| crystal | space group | case | functional | result | experimental value |
|---|---|---|---|---|---|
| Si2GeC | P-4m2 | - | LDA | volume 14.8 Å³ per atom | - |
| TiW | P21/m | - | PBE | volume 16.3 Å³ per atom | - |
| NaLaTe2 | R-3m | - | HSE06@PBE | calculated band gap 2.08 eV | - |
| LaCuOS(11-20) slab | P-6m2 | t_film = 8.0 Å | PBE | calculated band gap 1.73 eV | bulk LaCuOS (P4/nmm): band gap = 3.1 eV |